Computed values

With HSE06@PBE, we obtain for Ta3N5 (Imm2) a theoretical smallest direct gap of 2.664 eV.
Calculations on quartz-type BPO4 (P3121) with HSE06@PBE yield a theoretical smallest direct gap of 9.569 eV.
With DFT-PBE, we obtain for In2Sc2YN5 (R3m) a theoretical smallest direct gap of 1.095 eV.
Calculations on chalcopyrite MgSiN2 (ε_[110] = +3%, uniaxial) with HSE06@PBE yield a theoretical smallest direct gap of 4.965 eV. Experimentally, MgSiN2 (Pna21) has a smallest direct gap of 6.35 eV (film, optical transmittance).